DFT results

[HSE06] triclinic MoZnO4 [P-1, No. 2]: computed E_gap = 5.10 eV; vs experimental value: optical gap 3.96 eV (roughly, as the cut-off of a 2 mm thickness, at an unstated temperature, by optical transmission, on a single crystal)
[r2SCAN+U] LiBa7Cu4Ir4O24 [P1]: magnetic moment = 0.00 μB/atom
[r2SCANh] tetragonal MgS [P4/m, No. 83]: magnetic moment = 0.00 μB/atom
[HSE06] rhombohedral MoNaAs [R-3, No. 148]: computed E_gap = 0.00 eV
[PBEsol] monoclinic Pd2CsAs2 [C2/m, No. 12]: mean atomic volume = 25.7 Å³/atom
[GW (G0W0@r2SCAN)] AgAlSn2S4 [P21/c], start: r²SCAN: computed E_gap = 2.71 eV
[HSE06] PbGeO4 [I41/a]: computed E_gap = 1.22 eV
[HSE06] monoclinic BiHf7Si7O32B [Pm, No. 6]: computed smallest direct gap = 3.93 eV, computed fundamental gap including spin–orbit effects = 3.75 eV
[r2SCAN] monoclinic Mg9W12O2H2S24Br16 [C2, No. 5]: formation enthalpy = -1.27 eV per atom
[r2SCANh] tetragonal TaInO4 [I4_1md, No. 109]: computed smallest direct gap = 4.21 eV, volumetric mass density = 8.15 g/cm3
[r2SCAN+rVV10] monoclinic Ir2Te3Se3 [P2_1, No. 4]: volumetric mass density = 9.13 g/cm3, energy above the lowest-energy combination of other phases = -12 meV atom⁻¹, cohesive energy E_c = 4.14 eV per atom
[r2SCAN] tetragonal FeTcTi2(1 0 0) surface [P4/mmm, No. 123]: surface energy σ = 2.52 J/m^2
[r2SCAN] triclinic TiGaScZnO6 [P-1, No. 2]: magnetic moment = 0.00 μB/atom
[r2SCANh] trigonal In3Mg3Ca3Si3SbAs2 [P31m, No. 157]: computed smallest direct gap = 1.20 eV, volumetric mass density = 4.02 g/cm3, energy above the lowest-energy combination of other phases = 87 meV atom⁻¹
[r2SCAN+rVV10] orthorhombic ZnGdRbSe3 [Cmcm, No. 63]: magnetic moment = 0.00 μB/atom
[HSE06] trigonal AuCa3I5 [P-3m1, No. 164]: computed E_gap = 1.02 eV
[r2SCAN+U] Co8(IO3)(SO4)7F [Cm]: computed E_gap = 3.37 eV
[r2SCAN+rVV10] hexagonal In2Mg3Cl8 [P6_3/mmc, No. 194]: mean surface energy of the equilibrium morphology = 0.16 J/m^2, surface area fraction of the dominant form on the equilibrium crystal shape = 59 %, flatness of the Wulff polyhedron = 3.03, Wulff shape elongation = 1, formation energy of a 5 nm nanoparticle = -1.767 eV per atom
[r2SCAN+rVV10] monoclinic In2Cs2Sb3 [C2/m, No. 12]: formation enthalpy = -0.38 eV per atom
[G0W0@r2SCAN (with r2SCAN's spin-orbit coupling added)] monoclinic Hg2Ag2SiSe3S2 [Cc, No. 9]: computed minimum direct band gap (G0W0+SOC) = 1.05 eV, computed energy of the minimum direct gap above E_g in G₀W₀ with SO coupling = 0.00 eV
[r2SCAN] triclinic Ti4N5 [P-1, No. 2]: mean atomic volume = 10.2 Å³/atom
[r2SCAN+rVV10] hexagonal NbKTe2 [P6_3/mmc, No. 194]: shear modulus μ = 30 GPa, Young's modulus E = 74 GPa
[r2SCAN] orthorhombic HfO2(1 1 1) surface [Pbcn, No. 60]: surface energy σ = 1.46 J/m^2
[r2SCAN] rhombohedral PdFe [R-3m, No. 166] (remark: the magnetic order is undecided): maximum local moment m_max = 3.15 μ_B, magnetic polarization J = 1.43 T, absolute DOS spin polarization at E_F = 67 %, FM stabilisation energy against the most favourable competing order = 2.8 meV per magnetic atom; vs experimental value: PdFe (CuAuI type, P4/mmm): ordered moment 2.85 μB (for Fe); PdFe (P4/mmm): saturation magnetisation 1.382 T